DFT results

Compound & Space group & measured & Functional & Volume [Å³/atom] \\
\hline
InNTi$_3$ & Pm$\bar{3}$m, No. 221 & - & MACE-MPA-0 (machine-learned potential) & 14.9 \\
TiSi2O6 & C2 & - & DFT (r2SCAN) & 14.3 \\
Al$_5$As$_2$Ga$_2$InN$_6$ & Imm2, No. 44 & - & PET-OMat-S (machine-learned potential) & 14.1 \\
Au$_2$Y$_3$ & P4/mbm, No. 127 & volume = 25.38 Å³/atom (293 K, diffraction) & DFT (LDA) & 23.5 \\
GeO$_8$SiZr$_2$ & I$\bar{4}$, No. 82 & - & DFT-PBE & 10.5 \\
Ag2AlGaSe4 & I-4 & - & DFT-PBEsol & 24.2 \\
ScGe2SbSe5 & P3m1 & - & rev-vdW-DF2 & 24.0 \\
Na3AsS2Se2 & P21 & - & PET-OMAD-S (machine-learned potential) & 22.9 \\